First-principles data

r²SCAN gives the Ti-In-Ga compound Ti6InGa [Pm-3, no. 200] a net spin moment of 0.00 Bohr magnetons per atom. HSE06 gives the lanthanum molybdenum nitride LaMoN3 [C2/c, no. 15] a computed direct band gap of 3.10 eV and a computed E_gap with SO coupling of 3.08 eV. r²SCAN predicts that a (211)-oriented surface of CsCl-type MgAg has a work function φ of 3.69 eV. HSE06 predicts that the gadolinium chromium oxide Gd6CrO12 [R-3, no. 148] has a computed direct band gap of 1.76 eV. a learned potential, harmonic, on a structure that the potential relaxed and DFT didn't gives the gadolinium indium gallium fluoride GdIn3Ga8F36 [P321, no. 150] (element: Gd) a frequency of the softest zone-centre optic mode with a machine-learning interatomic potential (negative when imaginary) of 66 cm-1, a MLIP highest zone-center phonon frequency without the non-analytical correction of 677 cm-1, a minimum phonon frequency over cell-doubling q-points with a machine-learned interatomic potential (negative values denote imaginary frequencies) of 43 cm-1, a largest imaginary phonon frequency from a machine-learning potential (given as negative, 0 if none) of 0 cm-1, a maximum phonon frequency (machine-learning potential) of 678 cm-1 and a MLIP-predicted mean phonon wavenumber of 304 cm-1. r²SCAN gives a (001)-oriented surface of titanium tantalum nickel telluride Ti3Ta4Ni19Te2 [P-4m2, no. 115] (no spin) a work function φ of 4.55 eV. r²SCAN gives a (101)-oriented surface of Li3Zn4SbS8 [P-4, no. 81] a γ_surf of 0.45 J/m². HSE06 gives the thallium gallium molybdenum oxide TlGa3Mo3O11 [P6_3mc, no. 186] a computed direct band gap of 2.30 eV and a computed E_gap with SO coupling of 2.22 eV. r²SCAN predicts that Co2IrP3I5F9 [C2] has a formation enthalpy of -1.67 eV atom⁻¹. HSE06 gives In4SbAsP2 [C2, no. 5] a computed direct band gap of 0.81 eV and a computed E_gap with SO coupling of 0.70 eV. r²SCAN gives Ni6Hg2Cd2Zn3Al2 [Cmmm, no. 65] an E_hull (compound itself excluded from the hull) of 29 meV/atom and an electronic DOS g(EF) of 0.39 per eV per atom. As measured, GeO2 (P42/mnm) has a volume of 9.26 Å³/atom (diffraction). r2SCAN+rVV10 predicts that GeO2 [Pbca, no. 61] has a mean atomic volume of 9.6 Å^3/atom. r²SCAN gives a (10-10)-oriented surface of Sc-Zr-Nb-Al compound Sc4ZrNb3Al6 [P6mm, no. 183] a γ_surf of 1.85 J/m². r²SCAN gives a (10-14)-oriented surface of silver cadmium oxide Ag15Cd4O20 [R3, no. 146] a γ_surf of 0.87 J/m². r²SCAN predicts that Ti12Si17As7 [Amm2] has an electronic DOS g(EF) of 0.22 per eV per atom. r²SCAN gives a (11-20)-oriented surface of Ir-Pt-Sn compound IrPt3Sn4 [P-3m1, no. 164] a work function φ of 4.70 eV. r²SCAN gives In2HfO5 [Cmcm] a net spin moment of 0.00 Bohr magnetons per atom. r²SCAN predicts that the (20-21) surface of Mn2GeC [P63/mmc] has a γ_surf of 1.43 J/m². r²SCAN predicts that MnNi5 [Cmmm] has a largest local moment of 3.53 μ_B, a saturation magnetisation μ_0M_s of 1.24 T, a magnitude of the spin polarisation of the Fermi-level density of states of 50 % and a FM stabilisation energy against the most favourable competing order of 54 meV per magnetic atom. derived from HSE06, and from the study of doping limits (r2SCAN+rVV10, against HSE06's band edges) predicts that the zinc indium aluminum selenide Zn2InAl3Se8 [C2, no. 5] has an energy difference between the n-type and p-type doping limits of 0.84 eV. r2SCAN+rVV10 predicts that a (10-10)-oriented surface of cadmium zinc telluride Cd3ZnTe4 [P6_3mc, no. 186] has a γ_surf of 0.34 J/m². r²SCAN predicts that a (001)-oriented surface of Zr4WMoC2N2 [Pmma, no. 51] has a γ_surf of 1.33 J/m². HSE06 gives the Hf-Au-In compound HfAuIn [F-43m, no. 216] a computed direct band gap of 1.18 eV and a computed E_gap with SO coupling of 0.52 eV. RPA, on RPBE's structures gives a (110)-oriented surface of Ca-Pd-Au compound Ca2PdAu [P4/mmm, no. 123] (sites: 2) (remark: relaxed again to a volume 8% larger than its try's) a H adsorption energy (RPA) of -0.31 eV, a CO adsorption energy E_ads calculated within the random-phase approximation (RPA) of -0.33 eV and an E_ads(H) − E_ads(CO) (RPA) of 0.02 eV. r2SCAN+rVV10 predicts that CsGa3Th3Te3 [P-31m] has a D_calc of 7.06 g/cm³, an E_hull (compound itself excluded from the hull) of 33 meV/atom, a cohesive energy of the solid of 4.74 eV atom⁻¹ and an electronic DOS g(EF) of 0.21 per eV per atom. Experimentally, Co2HfSn (Fm-3m) has a volume of 15.03 Å³/atom (diffraction). r²SCAN predicts that Heusler Co2HfSn [Fm-3m, no. 225] has a mean atomic volume of 15.0 Å^3/atom. r2SCAN+rVV10 gives the actinium iodide AcI3 [P2_1/m, no. 11] a net spin moment of 0.00 Bohr magnetons per atom. r²SCAN predicts that Fe20Ga3B6 [Fm-3m] (elements: metals) has a lowest antisite pair formation energy of 0.74 eV. r²SCAN gives LaRh6As4 [P-6m2] a shear modulus of 57 GPa and a modulus of elasticity in tension of 155 GPa. RPBE gives the (102) surface of Pt2ZnAl [P4/mmm] (slab: large) an energy of carbon adsorption with the revised Perdew–Burke–Ernzerhof (RPBE) functional of 3.64 eV, an energy of oxygen adsorption with the revised Perdew–Burke–Ernzerhof (RPBE) functional of -0.06 eV and a DFT-RPBE ΔΔE_ads(C − O) of 3.71 eV. r2SCAN+rVV10 predicts that a (103)-oriented surface of CaGeOSe2 [P2_12_12_1, no. 19] has a γ_surf of 0.59 J/m². r2SCAN+D4 predicts that the (100) surface of SiSe2 [P21/c] has an ionisation energy of 6.15 eV.